compound, method, remark, shear modulus (isotropic average) [GPa], polycrystalline Young's modulus E [GPa], isotropic Poisson's ratio, C11 [GPa], C12 [GPa], C13 [GPa], measured
sodium chloride, r2SCAN meta-GGA, -, 17.2, 42.6, 0.243, 59.7, 11.7, 11.7, "shear modulus = 14.4 GPa (halite), Young's modulus = 40 GPa (rock salt), Poisson's ratio = 0.24 (halite), C11 = 46.8 GPa (adiabatic), C12 = 13.1 GPa (300 K)"
α-arsenic, vdW-DF2, it relaxed far from the starting structure, 11.3, 28.8, 0.276, 83.4, 23.7, 17.3, "Young's modulus = 75.8 GPa, C11 = 123.6 GPa (295 K, quoted from Pace et al.), C12 = 30.3 GPa (trigonal, single crystal, 298 K), C13 = 64.3 GPa (single crystal, ultrasonic pulse echo)"